{"compound": "Yb2Ti2O7", "space_group": "Fd-3m, #227", "system": "(001) plane strained biaxially by +1.5%", "method": "DFT-PBEsol", "D_calc [g/cc]": 7.334, "mean nearest-neighbour distance [angstrom]": 2.013, "shortest Ti–neighbor distance in the first coordination shell [angstrom]": 1.952, "maximum distance from Ti to its first-shell neighbors [angstrom]": 1.961, "perpendicular strain ε_⊥ along the (001) normal [%]": -0.990, "expt.": "unstrained Yb2Ti2O7 (Fd-3m): density = 7.31 g/cm³"}
{"compound": "PtCuAl2", "space_group": "P4/mmm, #123", "method": "PET-OMat-S (machine-learned potential)", "mean atomic volume [Å3/atom]": 14.1}
{"compound": "Ru5Ni", "space_group": "P-6m2, #187", "method": "DFT-PBEsol", "mean density of states in a window of roughly ±0.2 eV centred on E_F [states/eV per atom]": 0.955}
{"compound": "GeZrO3", "space_group": "Amm2, #38", "method": "SevenNet-l3i5 (machine-learned potential)", "mean atomic volume [Å3/atom]": 14.9}
{"compound": "Bi3SbTe6", "space_group": "R3m", "system": "-0.8% biaxial strain in the (0001) plane", "method": "PBE+D3", "E_strain [meV per atom]": 0.946, "average of the two in-plane principal stresses (tension taken as positive) [GPa]": -0.560}
{"compound": "IrO2", "space_group": "Pa-3", "method": "DFT-PBEsol", "mean atomic volume [Å3/atom]": 9.7, "expt.": "IrO2 (P42/mnm): volume = 10.68 Å³/atom (diffraction)"}
{"compound": "wurtzite InAs", "space_group": "P6_3mc, #186", "method": "SevenNet-l3i5 (machine-learned potential)", "mean atomic volume [Å3/atom]": 29.5, "expt.": "InAs (F-43m): volume = 27.79 Å³/atom (diffraction)"}
{"compound": "RuCo2Si6", "space_group": "P-3m1", "system": "+2% biaxial strain in the (11-20) plane, other dimensions held", "method": "DFT (r2SCAN)", "mean density of states in a window of roughly ±0.2 eV centred on E_F [states/eV per atom]": 0.336, "average of the two in-plane principal stresses (tension taken as positive) [GPa]": 7.906}